Computed values

Cd6MgZnS6Se2 [Fmm2], +2.4% biaxial strain in the (010) plane by r2SCAN → effective mass of electrons 0.16 m₀
Ta3Mn2Ni [Cmmm, #65] by r2SCAN → ρ 13.86 g/cm3, avg. NN distance rNN 2.633 Å, a 4.320 Å, b 12.89 Å, length of lattice vector c 3.062 Å, avg. NN distance at the Mn site (14 neighbors) 2.817 Å
Ir5Ni [Cmmm, #65] by SevenNet-0 (machine-learned potential) (remark: without LO-TO splitting) → top zone-centre optical mode 186 1/cm
V2Al [I4/mmm, #139] by PET-OMat-S (machine-learned potential) (remark: without LO-TO splitting) → top zone-centre optical mode 343 1/cm
CsZn4Bi2As [P4/mmm, #123] by r2SCAN (remark: doubtful: the cell is unstable against strain in DFT) → C44 16.60 GPa, isotropic Poisson ratio (VRH) 0.317, isotropic aggregate VP 2.605 km/s, polycrystalline transverse sound velocity 1.349 km/s, θD from elastic constants 149.2 K
La3Al15Zr5O37 [Cc, #9] by r²SCAN+D3(BJ) (remark: doubtful: the cell isn't fully relaxed) → effective mass of electrons 5.55 m₀
Sc2IrNi2Pt [P1, #1] by PET-OMat-S (machine-learned potential) → energy difference ΔE with respect to the C2/m ordered configuration 16.71 meV atom⁻¹
CsCl-type PdIn by PBEsol+SOC → mean atomic volume 17.1 A^3/atom
CaGe4O9 [C2, #5], -0.5% biaxial strain in the (010) plane by PBEsol → energy difference ΔE with respect to the unstrained lattice 0.484 meV atom⁻¹, average in-plane stress (tensile positive) -1.057 GPa
FeIr2Zn [R-3m, #166], spins tetrahedral by LDA → net magnetic moment μ 0.00 μB/atom
IrNi5 [P-62m, #189], +0.75% biaxial strain in the (0001) plane by PBEsol → net magnetic moment μ 0.66 μB/atom
NaAgMnH6 [F-43m] by HSE06 → largest single-site spin moment (m_max) 3.149 μ_B
TaGe [F-43m, #216] by RPA@r²SCAN → total-energy difference E − E_P213 1432 meV atom⁻¹
Sb2PTe3 [Cm, #8], +1% uniaxial strain along [001] by rVV10 (remark: doubtful: the cells may differ in a second way, such as a distortion that only some of them made, so their differences needn't come from the stated change) → energy difference ΔE with respect to the unstrained lattice -0.660 meV atom⁻¹, axial stress under uniaxial loading (tensile positive) 0.382 GPa
C42H24N16O2 [P-1, #2] by r²SCAN+rVV10 (remark: doubtful: the cell isn't fully relaxed) → calculated band gap Eg 0.02 eV
Sc5HfLi4 [P4/mmm, #123] by r2SCAN → mean atomic volume 21.7 A^3/atom
Ti4Si5Ge3 [Cm, #8] by optB88-vdW → density of states within about 0.4 eV of the Fermi energy 0.322 states/eV per atom
C5H14ClN3 [P21/c], at 6 GPa by optB88-vdW → mean atomic volume 6.9 A^3/atom [measured: C5H14ClN3 (P21/c) at ambient pressure: volume = 8.91 Å³/atom (120 K, diffraction)]
Na2PtS2 [Immm, #71] by PBEsol → lowest optical-branch frequency at the BZ center (negative for an imaginary mode) 85.52 1/cm, ⟨ε∞⟩ 6.637, static refractive index n(0) averaged over directions 2.576
CsKMoOF5 [Imm2, #44], +1% biaxial strain in the (010) plane by HSE06 → longest Cs–neighbour distance in the first coordination sphere 3.391 Å, strain component in the direction normal to (010) -0.621 %
Fe4Co8Al3Si [Pm-3m] by PBEsol → mean atomic volume 11.0 A^3/atom
Li3ReO4 [Imm2] by PBEsol (remark: doubtful) → ⟨ε∞⟩ 4.192, static refractive index n(0) averaged over directions 2.047
AgCu2GaTe4 [I-42m] by MACE-MPA-0 (machine-learned potential) → mean atomic volume 28.7 A^3/atom
InCu3Se2 [C2/m, #12] by MACE-MPA-0 (machine-learned potential) → bulk elastic modulus 31 GPa